Calculated properties

DFT-LDA run on CdHgTe2 (space group P3m1, trigonal), neutral Cd-on-Te antisite defect (site 6 of 6), supercell size: 36 atoms finished: largest on-site spin moment = 0.001 Bohr magnetons
PBEsol+D3(BJ) run on alpha-cristobalite GeO2 (space group P41212), Ag substituting for Ge, 1 in 8 finished: calculated width of the largest electronic gap close to EF = 1.611 eV, calculated energy separation between the highest filled and lowest empty states = 0.000 eV [lab value: undoped GeO2 (rutile, P42/mnm): band gap = 4.68 eV (10 K, optical absorption)]
DFT-LDA run on CdZnTe2 (space group R3m, rhombohedral), In dopant on a Zn site, 1 out of 7 (remark: doubtful) finished: net spin magnetic moment per cell = 0.000 Bohr magnetons, largest on-site spin moment = 0.000 Bohr magnetons
PET-MAD-S 1.6 (machine-learned potential) run on K2Pb2AsSb (space group P3m1, trigonal), Bi dopant on a Sb site, 1 out of 4 finished: energy of substitution = 0.30 eV